{"compound": "VMnSn₂Sb₂", "space_group": "F222, No. 22", "method": "r2SCAN+rVV10", "volume [Å³/atom]": 20.5}
{"compound": "Hf₂NbN₃", "space_group": "I4/mmm, No. 139", "system": "nonmagnetic calculation", "method": "r²SCAN", "volume [Å³/atom]": 11.3}
{"compound": "Mg₁₁Hg₄GeTe₁₆", "space_group": "C222, No. 21", "method": "HSEsol", "volume [Å³/atom]": 33.5}
{"compound": "cryolite-type Na₃ScF₆", "method": "r2SCAN+rVV10", "volume [Å³/atom]": 12.7, "observed": "volume 13.20 Å³/atom (diffraction)"}
{"compound": "La₂EuO₂", "space_group": "I4/mmm, No. 139", "method": "r²SCAN", "volume [Å³/atom]": 30.8}
{"compound": "SnGe₂O₄", "space_group": "P4₂/mbc, No. 135", "method": "r²SCAN", "volume [Å³/atom]": 15.1}
{"compound": "NdZnSbO", "space_group": "P4/nmm", "method": "HSEsol", "volume [Å³/atom]": 20.2}
{"compound": "CaLu5Sc5SiO18", "space_group": "Pmc21", "method": "r2SCAN0", "volume [Å³/atom]": 12.5}
{"compound": "Al32BiAs31", "space_group": "P-43m", "method": "r2SCANh", "volume [Å³/atom]": 23.0}
{"compound": "FrRb₁₁(OCN)₁₂", "space_group": "C2, No. 5", "method": "r2SCANh", "volume [Å³/atom]": 18.5}
{"compound": "Cd(NH₃)₂F₂", "space_group": "C2/m, No. 12", "method": "r2SCAN+D4", "volume [Å³/atom]": 8.7}
{"compound": "Na₂Ni₇O₁₄", "space_group": "P-1, No. 2", "method": "r2SCAN+U", "volume [Å³/atom]": 11.7}
{"compound": "GeSiO₄", "space_group": "C222₁, No. 20", "method": "r²SCAN", "volume [Å³/atom]": 14.3}
{"compound": "Cd₅In₂Sn₅O₁₈", "space_group": "P2₁/m, No. 11", "method": "r²SCAN", "volume [Å³/atom]": 12.2}
{"compound": "SrFe₂O₄", "space_group": "I422, No. 97", "method": "r2SCAN+U", "volume [Å³/atom]": 14.5, "observed": "SrFe2O4 (P21/c): volume 14.32 Å³/atom (diffraction)"}
{"compound": "NiSn", "space_group": "P6/mmm, No. 191", "method": "r²SCAN", "volume [Å³/atom]": 17.0, "observed": "NiSn (P63/mmc): volume 18.18 Å³/atom (diffraction)"}